Calculated properties

PET-OMat-S (machine-learned potential) predicts that Co3NiCu (010) (Imm2, No. 44) (3.5 Å thick film) has a surface energy σ of 2.28 J m⁻².

PBE+rVV10L gives antimony oxybromide (P4/nmm, No. 129) a theoretical smallest valence-to-conduction band gap at the same k-point of 1.942 eV.

PBEsol predicts that fct CoPt (110) (3.8 Å thick film) has a density of states within about 0.2 eV of the Fermi energy of 1.554 states/eV per atom, a spin polarization around the Fermi energy of -72.15 % and a maximum local spin moment of 2.017 μB.

PBE predicts that MnPtSb (F-43m) has a density of states within about 0.4 eV of the Fermi energy of 0.313 states/eV per atom, a spin polarization around the Fermi energy of 65.52 % and a maximum local spin moment of 3.868 μB. Experiment gives it an ordered moment of 4.02 μB (for Mn, XMCD sum rules).

r2SCAN predicts that a W substitutional on Ti in ordered Zr0.5Ti0.5C (R-3m, No. 166) (doped with 25% tungsten) has a length of lattice vector a of 3.200 Å, a c-axis lattice parameter of 15.67 Å, a ⟨d_NN⟩ (dopant site, 6-fold coordination) of 2.196 Å and a relative variation of the volume per atom of -0.597 %.

LDA gives the (111) surface of cubic BaCl2 (Fm-3m) (4.3 Å film) an electron affinity (EA) of 2.24 eV.

PBE gives an As substitutional on Si in FeSi-type cobalt monosilicide (1/16 substitution) a length of lattice vector a of 4.444 Å, a ⟨d_NN⟩ (dopant site, 13-fold coordination) of 2.579 Å and a relative variation of the volume per atom of 0.998 %.

LDA+U predicts that CrVO4-type PVO4 (remark: not the ground state) has a maximum local spin moment of 1.900 μB. In the lab, it shows an ordered moment of 0.8 μB (for V, 2 K, neutron powder diffraction).

r2SCAN predicts that a N substitutional on O in spinel zinc gallate (Fd-3m, No. 227) (doped with 12.5% nitrogen) has a theoretical widest gap in the density of states around E_F of 1.995 eV and a theoretical occupied-unoccupied gap of 0.000 eV.

PET-OMat-S (machine-learned potential) gives Hf2NbN3 (10-10) (P-3m1, No. 164) (5.5 Å thick film) a surface energy σ of 2.19 J m⁻².

PBE0@PBE gives epsilon-indium sulfide (0001) (8.8 Å thick film) an IP of 7.84 eV.

PBE+D3(BJ) predicts that a sheet of Sb2SeTe2 (Pm) (3 layers) has an average nearest-neighbor distance of 2.941 Å, a thickness d from the bottommost to the topmost atom of 26.92 Å and an avg. interlayer spacing of 9.821 Å.

PBE+D3(BJ) gives an In substitutional on Mo (site 3 of 4) in ordered MoS1.75Se0.25 (P3m1, No. 156) (1/16 substitution) a length of lattice vector a of 3.183 Å, a c-axis lattice parameter of 24.36 Å, a ⟨d_NN⟩ (dopant site, 6-fold coordination) of 2.613 Å and a relative variation of the volume per atom of 1.215 %.

optB88-vdW gives the (110) surface of TiMoN (I41md) (5.9 Å film) a density of states within about 0.2 eV of the Fermi energy of 0.986 states/eV per atom.

HSE06 predicts that SnGeSeTe (R3m, No. 160) has a theoretical band gap of 0.33 eV.

PBEsol gives an I substitutional on Se (next to 6 W) in TiWBSe (P-6m2, No. 187) (1/8 substitution) a density of states within about 0.4 eV of the Fermi energy of 0.438 states/eV per atom.

PBEsol predicts that a neutral Al monovacancy (site 2 of 5) in Ti3Co4Al5 (Pm, No. 6) (supercell size: 24 atoms, reference: pure elements) has a defect formation energy of 1.97 eV.

LAK gives a neutral Nb antisite on the Se site in Nb5Se4 (I4/m, No. 87) (simulation box of 27 atoms) a density of states within about 0.4 eV of the Fermi energy of 0.483 states/eV per atom.

PBE0@PBE predicts that CdZn2Te3 (11-20) (P3m1, No. 156) (4.3 Å thick film) has a theoretical smallest valence-to-conduction band gap at the same k-point of 3.777 eV.

PBEsol predicts that an Ag substitutional on Zn (site 2 of 2) in ordered Mg0.5Zn0.5O (C2/m, No. 12) (1/9 substitution) has a theoretical widest gap in the density of states around E_F of 1.121 eV and a theoretical occupied-unoccupied gap of 0.184 eV. Measurements on Mg0.5Zn0.5O (alloy, P63mc) find a band gap of 4.5 eV (film).

HSE06@PBE gives a neutral S monovacancy in orthorhombic silicon disulfide (simulation box of 36 atoms) a theoretical widest gap in the density of states around E_F of 3.760 eV and a theoretical occupied-unoccupied gap of 3.760 eV.

RPBE+D3 gives an ultrathin sheet of BiSbSeTe2 (R3m, No. 160) (thickness of 2 layers) (remark: doubtful) an IP of 4.83 eV.

PBEsol gives Hf6C5N (C2/m, No. 12) a ΔH_f of -1.21 eV atom⁻¹.

PBEsol predicts that AuAg2 (10-11) (P-3m1, No. 164) (12.0 Å thick film) has a surface energy σ of 1.20 J m⁻².

PBE predicts that Hf5CN4 (110) (I4/m, No. 87) (10.2 Å thick film) has a surface energy σ of 2.07 J m⁻².

r2SCAN predicts that the (001) surface of beta-TaNO (P21/c) (10.3 Å film) has an IP of 7.20 eV.

PBEsol gives KAlTi2O6 (Amm2, No. 38) a volume per atom of 16.0 Å^3/atom.

PBEsol gives Sc2MgS4 thiospinel a ρ of 2.716 g/cm3, an average nearest-neighbor distance of 2.474 Å, a length of lattice vector a of 10.58 Å and an average distance from Mg to its 4 nearest neighbors of 2.438 Å. Measurements on Sc2MgS4 (Fd-3m) find a = 10.627 Å (diffraction).

PBEsol predicts that SrCdZnAs2 (11-20) (P3m1, No. 156) (6.5 Å thick film) has an IP of 3.94 eV.

r2SCAN+rVV10 gives a neutral Zr monovacancy (site 3 of 3) in Zr3NbN4 (I4/mmm, No. 139) (simulation box of 32 atoms) a density of states within about 0.4 eV of the Fermi energy of 0.374 states/eV per atom.

PW91 predicts that rock-salt silicon carbide (001) (8.1 Å thick film) has a density of states within about 0.2 eV of the Fermi energy of 0.302 states/eV per atom.

PBEsol gives a neutral Si monovacancy (site 2 of 3) in ordered Ge0.75Si0.25 (P3m1, No. 156) (simulation box of 48 atoms) a mean outward relaxation of the nearest neighbours around the defect of -0.335 Å and a maximum displacement of a host atom from its unrelaxed position of 0.641 Å.